First-principles data

rVV10 gives Hf3 S5 Te1 [R3] an electron band mass of 0.59 m_e.
r2SCAN meta-GGA predicts that Al3 Cu1 Ta2 [R-3m] has a formation enthalpy of -0.43 eV/atom.
HLE16 predicts that Cs2SrCl4 [I4/mmm] has an electron band mass of 0.71 m_e.
vdW-DF3-opt1 gives F4 Ge1 [I-43m] (at a pressure of 3 GPa) a V/N of 13.1 Å^3/atom. As measured, F4 Ge1 (I-43m) at ambient pressure has a volume of 16.50 Å³/atom (diffraction).
rev-vdW-DF2 predicts that A15 V3Pd [Pm-3n] has a V/N of 13.6 Å^3/atom. Measurements on V3Pd (Pm-3n) find a volume of 14.07 Å³/atom (diffraction).
r2SCAN meta-GGA gives pyrochlore Lu2Sn2O7 (remark: doubtful: two programs disagree under PBEsol) a theoretical density of 8.502 g/cc.
r²SCAN+rVV10 gives Cd3 Mg1 Se1 Te3 [P3m1] (remark: doubtful: it includes the strain energy of another functional's geometry) a formation enthalpy of -0.67 eV/atom.
OFR2 gives Hf2 Pb1 [I4/mcm] a density of electronic states g(E) within roughly 0.2 eV on either side of the Fermi level of 0.374 states/eV per atom.
r2SCAN meta-GGA predicts that Ba2 Ge1 Si1 Zn2 [P-6m2] has a formation enthalpy of -0.53 eV/atom.
r2SCAN meta-GGA predicts that WP2 [C2/m] (-3% uniaxial strain along [100]) has a maximum distance from P to its first-shell neighbors of 2.706 Å and a mean transverse normal strain of 0.650 %.
HISS+SOC gives B2 Ca1 O6 Sn1 [R-3c] (remark: without LO-TO splitting) a maximum zone-center phonon frequency (no LO-TO splitting) of 1306 cm-1.
r²SCAN+D3(BJ) gives F1 I2 Y1 [P6_3/mmc] ((11-20)-plane biaxial strain: +3%) (remark: without LO-TO splitting) a maximum zone-center phonon frequency (no LO-TO splitting) of 297 cm-1.